compound, symmetry, system, functional, formation enthalpy [eV/atom], experiment
LiTe, "Pmmn, no. 59", -, r2SCAN+D4, -0.70, -
Nb8K7O24, "Pm-3m, no. 221", -, r2SCAN meta-GGA, -2.71, -
V2B5, "R-3m, no. 166", NSP calculation, r2SCAN meta-GGA, -0.57, -
GaCuSr, "P2_13, no. 198", -, r2SCAN meta-GGA, -0.34, -
L12 Pt3Sn, Pm-3m, -, r2SCAN meta-GGA, -0.39, "formation enthalpy = -200 kJ/mol (give or take 0.022, at 298 K, by direct calorimetry)"
Sn2K6SiS9, "Pnma, no. 62", -, r2SCAN meta-GGA, -1.12, -
Th3CeO8, "Pmmm, no. 47", -, r2SCAN meta-GGA, -4.07, -
Re3CrN2, "P-6m2, no. 187", NSP calculation, r2SCAN meta-GGA, -0.21, -